Calculated properties

Crystal	Symmetry	Case	Functional	Remark	Result	measured
cubic In2Sn	Fm-3m	at the lattice parameters of In2Ge	PBEsol	without LO-TO splitting	highest-frequency Γ mode without LO–TO splitting 140 1/cm	-
tetragonal Cu3O4Sr	P4/mmm	-	r²SCAN	-	unit-cell edge length a 5.471 angstrom; c lattice constant 3.560 angstrom; calculated density 5.333 g/cm^3; mean nearest-neighbour (NN) spacing 2.015 angstrom	Cu3O4Sr (P4/mmm): a = 5.42 Å (film, 30 nm, electron diffraction)
tetragonal CaF2I2Rb2	I4/mmm	-	SevenNet-0 (machine-learned potential)	-	polycrystalline shear modulus in the Voigt-Reuss-Hill approximation 9.06 GPa; E_VRH 22.97 GPa; elastic tensor component C11 37.55 GPa; elastic tensor component C12 22.72 GPa; elastic tensor component C13 7.65 GPa; elastic tensor component C33 16.94 GPa	-
trigonal C4Cr2SiZr	P3m1	-	PBEsol	-	ΔEf 0.12 eV per atom	-
trigonal AuF6LiNa	P-31c	-	BLYP	doubtful: the average over energy may be far from the value at the Fermi level itself, and can even change the other way	DOS near EF (about ±0.4 eV) 0.611 states/eV per atom	-
tetragonal IrMn	P4/mmm	shear strain of +1.2% between the [110] and [001] directions	rVV10	-	magnetic moment 0.00 μ_B/atom	-
tetragonal Hf2O6PbSr	P4/mmm	-	MS2	doubtful	hole effective mass mh* harmonically averaged over directions 1.501 m_0	-
Sr2AuP	R3m	-	WC	-	CBM effective mass 0.40 m_0	-
trigonal CInMoNb	P-3m1	-	PBEsol	-	DOS near EF (about ±0.2 eV) 0.519 states/eV per atom	-
orthorhombic NbPdSi	Pnma	+1% uniaxial deformation along [100]	r2SCAN+D3(BJ)+SOC	-	mean atomic volume 14.9 Å³/atom	-
Co3Ga2Al	I4/mmm	I4/mmm order with 67% unlike pairs	SevenNet-0 (machine-learned potential)	-	ΔEf -0.42 eV per atom	-
rhombohedral strontium bromide (SrBr2)	R-3m	-	MS1	-	CBM effective mass 0.37 m_0	-